Computed values

Q: What does DFT-PBEsol give for rhombohedral Sc₂InAlN₄ in R3̄m, no. 166 (+1.2% (0001) biaxial strain)?
A: The lattice constant a is 3.182 Å, the lattice constant c is 30.19 Å, the density is 5.414 g/cm³, the mean distance to the nearest neighbour is 2.204 Å, the shortest distance from N to its first shell of neighbours is 2.152 Å and the longest distance from N to its first shell of neighbours is 2.298 Å.

Task: estimate the DFT-PBEsol result for monoclinic ordered Ta₀.₂₅Nb₀.₇₅N in C2, no. 5 (C2 configuration, 50% heteroatomic pairs).
Answer: lattice constant a 6.428 Å, lattice constant b 5.079 Å, lattice constant c 5.863 Å, density 10.05 g/cm³ and mean distance to the nearest neighbour 2.210 Å

Task: estimate the DFT-PBEsol result for SnSi5Ge6 in Pmm2 (-0.5% uniaxial strain along [100]).
Answer: lattice constant a 3.961 Å, lattice constant b 11.97 Å, lattice constant c 5.624 Å, density 4.329 g/cm³, mean distance to the nearest neighbour 2.411 Å and shortest distance from Ge to its first shell of neighbours 2.383 Å

Task: estimate the PBE+U result for Eu2Ru5Si9 in I4/mmm.
Answer: lattice constant a 6.115 Å and lattice constant c 13.10 Å

Q: What does DFT-PBE give for VMoS5 in I4mm?
A: The lattice constant a is 6.244 Å, the lattice constant c is 10.95 Å, the density is 2.390 g/cm³ and the mean distance to the nearest neighbour is 2.215 Å.

Task: estimate the DFT-PBE result for orthorhombic ordered Zr₀.₂₅Ti₀.₇₅Si₂ in C222, no. 21 (+0.5% (001) biaxial strain).
Answer: lattice constant a 8.435 Å, lattice constant b 8.723 Å, lattice constant c 4.874 Å, density 4.255 g/cm³, mean distance to the nearest neighbour 2.568 Å and shortest distance from Ti to its first shell of neighbours 2.555 Å

Task: estimate the DFT-r2SCAN result for Ca2Ge in Pnma (-0.5% biaxial strain in the (001) plane).
Answer: lattice constant a 7.619 Å, lattice constant b 4.816 Å, lattice constant c 9.054 Å, density 3.055 g/cm³, mean distance to the nearest neighbour 3.032 Å and shortest distance from Ge to its first shell of neighbours 2.992 Å
In the lab, Ca2Ge (Pnma) shows a = 7.734, b = 4.834, c = 9.069 Å (diffraction, on the paper's own axes).

Task: estimate the DFT-PBEsol result for monoclinic Be₃ZnO₃S in Pm, no. 6.
Answer: lattice constant a 4.850 Å, lattice constant b 2.990 Å, lattice constant c 5.484 Å, density 3.603 g/cm³, mean distance to the nearest neighbour 1.722 Å and β of the conventional cell 92.06 °

Q: What does DFT-PBE give for cubic Mn₄Pd₇Ge₆ in Im3̄m, no. 229?
A: The lattice constant a is 8.176 Å.

Task: estimate the DFT-PBEsol result for monoclinic InGa₅P₃As₃ in Pm, no. 6 ([001] axis strained uniaxially by +3%).
Answer: lattice constant a 5.524 Å, lattice constant b 3.963 Å, lattice constant c 12.32 Å, density 4.810 g/cm³, mean distance to the nearest neighbour 2.414 Å and shortest distance from Ga to its first shell of neighbours 2.375 Å

Task: estimate the DFT-PBEsol result for β-zirconium in Im3̄m, no. 229.
Answer: lattice constant a 3.514 Å, density 6.981 g/cm³, mean distance to the nearest neighbour 3.043 Å and shortest distance from Zr to another atom 3.043 Å
Measurements on it find a = 3.62 Å (β (bcc), high-temperature phase) and a density of 6.44 g/cm³ (β, bcc, high-temperature phase).

Task: estimate the DFT-r2SCAN result for SnSSe in Cc.
Answer: lattice constant a 8.471 Å, lattice constant b 8.528 Å, lattice constant c 6.546 Å, density 4.139 g/cm³, mean distance to the nearest neighbour 2.458 Å and β of the conventional cell 128.8 °

Task: estimate the DFT-PBEsol result for tetragonal KCoF₃ (potassium trifluorocobaltate(II)) in P4/mmm, no. 123.
Answer: lattice constant a 4.001 Å, lattice constant c 8.117 Å, density 3.962 g/cm³, mean distance to the nearest neighbour 2.172 Å, shortest distance from F to its first shell of neighbours 2.001 Å and longest distance from F to its first shell of neighbours 2.029 Å
As measured, KCoF3 (perovskite, Pm-3m) has a density of 3.82 g/cm³.

Task: estimate the DFT-PBEsol result for rhombohedral Li₂TaNbO₆ in R3̄, no. 148 (+1.2% (0001) biaxial strain).
Answer: lattice constant a 5.224 Å, lattice constant c 13.61 Å, density 5.946 g/cm³, mean distance to the nearest neighbour 1.992 Å, shortest distance from Nb to its first shell of neighbours 1.984 Å and longest distance from Nb to its first shell of neighbours 1.984 Å

Q: What does DFT-PBE give for monoclinic ordered Ge₁.₅Si₁.₅N₄ in C2, no. 5 (-1.2% (010) biaxial strain)?
A: The lattice constant a is 9.317 Å, the lattice constant b is 6.771 Å, the lattice constant c is 6.541 Å, the density is 4.668 g/cm³, the mean distance to the nearest neighbour is 1.766 Å and the shortest distance from Ge to its first shell of neighbours is 1.842 Å.

Task: estimate the DFT-PBE result for tetragonal CuInO₂ (copper indium oxide) in P4mm, no. 99.
Answer: lattice constant a 3.997 Å, lattice constant c 3.294 Å, density 6.640 g/cm³, mean distance to the nearest neighbour 2.073 Å, shortest distance from Cu to its first shell of neighbours 2.013 Å and longest distance from Cu to its first shell of neighbours 2.013 Å

Task: estimate the DFT-PBEsol result for orthorhombic Fe₃Co₆InAl₂ in Immm, no. 71 (-3.6% (001) biaxial strain).
Answer: lattice constant a 3.883 Å, lattice constant b 5.540 Å, lattice constant c 12.40 Å, density 8.592 g/cm³, mean distance to the nearest neighbour 2.372 Å and shortest distance from In to its first shell of neighbours 2.444 Å

Q: What does DFT-r2SCAN give for tetragonal Ti₅CN₄ in I4/m, no. 87 (+1.6% (001) biaxial strain)?
A: The lattice constant a is 6.847 Å, the lattice constant c is 4.216 Å, the density is 5.165 g/cm³, the mean distance to the nearest neighbour is 2.109 Å, the shortest distance from Ti to its first shell of neighbours is 2.108 Å and the longest distance from Ti to its first shell of neighbours is 2.208 Å.

Task: estimate the DFT-PBE result for RuNiGe2 in P21 (at 12 GPa).
Answer: lattice constant a 4.672 Å, lattice constant b 4.726 Å, lattice constant c 4.699 Å, density 9.764 g/cm³, mean distance to the nearest neighbour 2.422 Å and shortest distance from Ru to its first shell of neighbours 2.426 Å

Q: What does DFT-PBEsol give for tetragonal ordered Hf₀.₇₅Zr₀.₂₅S₂ in I4̄2m, no. 121?
A: The lattice constant a is 6.135 Å, the lattice constant c is 12.66 Å, the density is 6.157 g/cm³ and the mean distance to the nearest neighbour is 2.490 Å.

Q: What does DFT-PBEsol give for orthorhombic ordered In₀.₂₅Al₀.₇₅As in Amm2, no. 38 (-1% (010) biaxial strain)?
A: The lattice constant a is 4.049 Å, the lattice constant b is 8.234 Å, the lattice constant c is 11.43 Å, the density is 4.317 g/cm³, the mean distance to the nearest neighbour is 2.467 Å and the shortest distance from Al to its first shell of neighbours is 2.436 Å.

Task: estimate the PBE+D3(BJ) result for rhombohedral ordered In₀.₅Ga₀.₅S in R3m, no. 160.
Answer: lattice constant a 3.723 Å, lattice constant c 23.64 Å, density 4.364 g/cm³ and mean distance to the nearest neighbour 2.442 Å

Task: estimate the DFT-PBEsol result for TaZrCN in P3m1 (+1.2% uniaxial strain along [1-100]).
Answer: lattice constant a 3.085 Å, lattice constant c 5.762 Å, density 10.51 g/cm³, mean distance to the nearest neighbour 2.255 Å, shortest distance from N to its first shell of neighbours 2.248 Å and longest distance from N to its first shell of neighbours 2.335 Å

Task: estimate the DFT-PBE result for monoclinic AuCuPb₄Sn₄ in C2, no. 5 (+1% (001) biaxial strain).
Answer: lattice constant a 6.896 Å, lattice constant b 12.04 Å, lattice constant c 6.675 Å, density 9.373 g/cm³, mean distance to the nearest neighbour 2.865 Å and shortest distance from Sn to its first shell of neighbours 2.755 Å

Task: estimate the DFT-PBE result for orthorhombic PbTiO₃ (lead(II) titanate) in Amm2, no. 38 (+0.75% (001) biaxial strain).
Answer: lattice constant a 3.943 Å, lattice constant b 5.737 Å, lattice constant c 5.822 Å, density 7.643 g/cm³, mean distance to the nearest neighbour 1.987 Å and shortest distance from Pb to its first shell of neighbours 2.424 Å
As measured, unstrained PbTiO3 (perovskite, P4mm) has a density of 8.014 g/cm³ (from unit-cell volume).

Task: estimate the DFT-PBE result for trigonal CuFeOSe in P3m1, no. 156 (remark: not the ground state).
Answer: lattice constant a 3.480 Å, lattice constant c 5.987 Å, density 5.668 g/cm³ and mean distance to the nearest neighbour 2.095 Å

Task: estimate the PBE+U result for MgTi2CrO6 in P1.
Answer: lattice constant a 5.090 Å, lattice constant b 5.137 Å and lattice constant c 5.503 Å

Q: What does DFT-PBEsol give for GeSi3C3Sn in P3m1 (+0.5% uniaxial strain along [1-100])?
A: The lattice constant a is 3.364 Å, the lattice constant c is 11.44 Å, the density is 4.630 g/cm³, the mean distance to the nearest neighbour is 1.962 Å and the longest distance from Ge to its first shell of neighbours is 2.289 Å.

Q: What does DFT-PBE give for tetragonal BaSrZr₂O₆ in P4/mmm, no. 123?
A: The lattice constant a is 4.205 Å, the lattice constant c is 8.410 Å, the density is 5.621 g/cm³, the mean distance to the nearest neighbour is 2.267 Å, the shortest distance from Sr to its first shell of neighbours is 2.933 Å and the longest distance from Sr to its first shell of neighbours is 2.974 Å.

Task: estimate the DFT-PBEsol result for orthorhombic AuAlTi₂O₆ in Pmm2, no. 25.
Answer: lattice constant a 3.352 Å, density 5.091 g/cm³, mean distance to the nearest neighbour 1.814 Å, shortest distance from Al to its first shell of neighbours 1.744 Å and longest distance from Al to its first shell of neighbours 1.829 Å

Task: estimate the DFT-PBE result for orthorhombic BiInS₂Te in Imm2, no. 44 (1 GPa).
Answer: lattice constant a 7.341 Å, lattice constant b 7.465 Å, lattice constant c 12.41 Å, density 5.035 g/cm³, mean distance to the nearest neighbour 2.625 Å and shortest distance from S to its first shell of neighbours 2.516 Å

Q: What does DFT-PBE give for cubic Co₂Si (dicobalt silicide) in Fm3̄m, no. 225 (ferromagnetic configuration)?
A: The lattice constant a is 5.271 Å, the density is 6.620 g/cm³ and the mean distance to the nearest neighbour is 2.282 Å.
Experimentally, Co2Si (Pnma) has a density of 7.28 g/cm³ (273 K).